Calculated properties

compound & symmetry & case & method & result & expt. \\
\hline
trigonal Ga$_3$AlN$_4$ & P3m1, #156 & biaxial ε$_∥$ = +3%, (0001) plane & PET-MAD-S 1.6 (machine-learned potential) & minimum optical phonon frequency ω$_{min}$ at the Γ point (imaginary modes negative) 112.9 cm-1 & - \\
hexagonal Mg$_7$Ti & P-6m2, #187 & biaxial ε$_∥$ = +1.5%, (0001) plane & PBE & strain perpendicular to the (0001) plane -0.578 % & - \\
orthorhombic LiC & Immm, #71 & biaxial ε$_∥$ = +1%, (010) plane & PBEsol & hole effective mass (harmonic mean over directions) 1.781 m_e; E$_{strained}$ − E$_{unstrained}$ 0.479 meV per atom; average in-plane stress (tensile positive) 0.936 GPa & - \\
trigonal WTaSe$_2$Te$_2$ & P3m1, #156 & 4 GPa & optB88-vdW & electronic density of states near the Fermi level (within about 0.2 eV) 0.512 states/eV per atom & - \\
tetragonal Ba$_3$Sc$_2$O$_6$ & I4/mmm, #139 & - & rSCAN & calculated smallest direct gap 2.333 eV & - \\
monoclinic MgCdZn$_2$Te$_4$ & Cm, #8 & biaxial ε$_∥$ = +2.25%, (001) plane & PET-OMat-S (machine-learned potential) & atomic volume 33.1 Å^3/atom & - \\
hexagonal InGaO$_3$ & P6$_3$/mmc, #194 & biaxial ε$_∥$ = -1.5%, (11-20) plane & LDA & strain perpendicular to the (11-20) plane 1.647 % & - \\
trigonal GeSSe & P3m1, #156 & - & r2SCAN+rVV10 & electronic density of states near the Fermi level (within about 0.2 eV) 0.103 states/eV per atom; VRH shear modulus G 22.28 GPa; Young's modulus (Voigt–Reuss–Hill average) 56.18 GPa; second-order elastic constant C$_{11}$ 140.0 GPa; second-order elastic constant C$_{12}$ 49.68 GPa; second-order elastic constant C$_{13}$ 11.38 GPa & - \\
tetragonal Cd$_2$LaTaN$_4$ & I-4m2, #119 & - & PBEsol & formation energy from the elements -0.48 eV per atom & - \\
olivine LiFePO$_4$ & - & biaxial ε$_∥$ = -0.5%, (001) plane & PBEsol & magnetic moment 0.57 μB/atom & unstrained LiFePO4 (orthorhombic olivine, Pnma): saturation moment per atom = 0.6286 μB (single crystal, in a saturating field, 5 K, pulsed-field magnetization) \\
tetragonal AsGaAl$_2$N$_4$ & P-42m, #111 & - & LDA & formation energy from the elements -0.74 eV per atom & - \\
rhombohedral CdTiO$_3$ & R3c, #161 & constrained to the CdZrO$_3$ lattice & PBEsol & avg. NN distance r$_{NN}$ 1.944 Å; ⟨d⟩ from the Ti site to its 6 NNs 2.099 Å & - \\
triclinic B$_4$N$_2$AsP & P1, #1 & under uniaxial strain of +2% in the [001] direction & PBEsol & atomic volume 10.2 Å^3/atom & - \\
YTaO4 & P-4m2 & - & LDA & formation energy from the elements -3.47 eV per atom & YTaO4 (M' monoclinic, P2/c): formation enthalpy = -2067 kJ/mol (powder, 298 K, oxide melt solution calorimetry with literature oxide enthalpies) \\
orthorhombic Cu$_2$AlSb & Pmn2$_1$, #31 & constrained to the Ni$_2$AlSb lattice & LDA & calculated bandgap 0.00 eV & - \\
LiBiHf2O6 & Fm-3m & - & PBEsol & formation energy from the elements -2.51 eV per atom & - \\
orthorhombic Ti$_4$Ta$_4$CN$_7$ & Amm2, #38 & - & PBEsol & calculated bandgap 0.00 eV & - \\
hexagonal Cr$_2$PAs & P-6m2, #187 & 1.5 GPa & PBEsol & electronic density of states near the Fermi level (within about 0.2 eV) 0.688 states/eV per atom; electron spin polarization in an energy window around E$_F$ 23.88 %; largest local spin magnetic moment μ$_{spin}$ 2.012 μB & - \\
monoclinic Sb$_8$Te$_3$Se$_9$ & Pm, #6 & under uniaxial strain of -1% in the [010] direction & optB88-vdW & calculated bandgap 0.56 eV & - \\
hexagonal WMoS$_4$ & P-6m2, #187 & under uniaxial strain of -1% in the [1-100] direction & PET-MAD-S 1.6+D3(BJ) (machine-learned potential) & atomic volume 17.8 Å^3/atom & - \\
Ca3GdNiO6 & R-3c & - & PBE+U & largest local spin magnetic moment μ$_{spin}$ 6.840 μB & - \\
monoclinic GeSn$_2$N$_4$ & P2$_1$/m, #11 & - & SevenNet-l3i5 (machine-learned potential) & compression modulus 122 GPa & - \\
TaO2 & I41/amd & - & r²SCAN & mass density 9.997 g/cm3; avg. NN distance r$_{NN}$ 2.008 Å; cell parameter a 4.016 Å; unit-cell edge length c 8.773 Å; ⟨d⟩ from the Ta site to its 6 NNs 2.056 Å & TaO2 (tetragonal, P42/mnm): density = 10 g/cm³ (298 K) \\
monoclinic Li$_2$VCrO$_4$ & C2/m, #12 & under uniaxial strain of +3% in the [001] direction & r²SCAN & magnetic moment 0.00 μB/atom & - \\